Computed values

alpha-AlAgO2 by PET-OMat-S (machine-learned potential) -> elastic stiffness coefficient c44 26.27 GPa, νH 0.306
CoCuAl2 (P4/mmm) by SevenNet-0 (machine-learned potential) (remark: doubtful: it relaxed to a cell whose proportions differ from the given one's by over 8%) -> elastic stiffness coefficient c44 59.28 GPa, νH 0.388, polycrystalline longitudinal elastic wave velocity vl 5.855 km/s, polycrystalline shear wave velocity 2.509 km/s, Debye temperature from elastic wave velocities 363.6 K
Ta (Im-3m) by RPBE -> elastic stiffness coefficient c44 79.63 GPa; vs lab value: C44 = 82.6 GPa (cubic, single crystal, 298 K)
PdPt3Si4 (I4mm) by MACE-MPA-0 (machine-learned potential) -> elastic stiffness coefficient c44 71.46 GPa, νH 0.333, polycrystalline longitudinal elastic wave velocity vl 4.861 km/s, polycrystalline shear wave velocity 2.432 km/s, Debye temperature from elastic wave velocities 334.3 K
HfSiC2 (P3m1) by PET-OMat-S (machine-learned potential) -> elastic stiffness coefficient c44 35.33 GPa
LiPbI3 (Pm-3m) by PBE -> elastic stiffness coefficient c44 1.62 GPa, νH 0.348
cadmium mercury zinc telluride (CdHgZnTe3) (P3m1) by PBE -> elastic stiffness coefficient c44 12.83 GPa, νH 0.325, polycrystalline longitudinal elastic wave velocity vl 3.004 km/s, polycrystalline shear wave velocity 1.529 km/s, Debye temperature from elastic wave velocities 157.2 K
intermetallic TiTaAl2 (I4/mmm) by PET-OMat-S (machine-learned potential) -> elastic stiffness coefficient c44 125.0 GPa, νH 0.279
copper zinc oxide (CuZn3O4) (P3m1) by MACE-MPA-0 (machine-learned potential) -> elastic stiffness coefficient c44 25.58 GPa, νH 0.388, polycrystalline longitudinal elastic wave velocity vl 5.568 km/s, polycrystalline shear wave velocity 2.381 km/s, Debye temperature from elastic wave velocities 347.3 K
Mo (Im-3m) by PBEsol -> elastic stiffness coefficient c44 107.9 GPa, νH 0.303, polycrystalline longitudinal elastic wave velocity vl 6.540 km/s, polycrystalline shear wave velocity 3.477 km/s, Debye temperature from elastic wave velocities 465.6 K; vs lab value: C44 = 110 GPa (single crystal, 293 K, ultrasonic), Poisson's ratio = 0.32 (isotropic), longitudinal speed of sound = 6370 m/s (bcc, 298 K), transverse speed of sound = 3497 m/s (bcc, polycrystal), Debye temperature = 450 K (compiled low-temperature limit)
VZnO2S (P4/mmm) by MACE-MPA-0 (machine-learned potential) -> elastic stiffness coefficient c44 16.15 GPa, νH 0.306
PbSi2N4 (I-42d) by SevenNet-0 (machine-learned potential) -> elastic stiffness coefficient c44 85.59 GPa, νH 0.334, polycrystalline longitudinal elastic wave velocity vl 6.043 km/s, polycrystalline shear wave velocity 3.016 km/s, Debye temperature from elastic wave velocities 437.5 K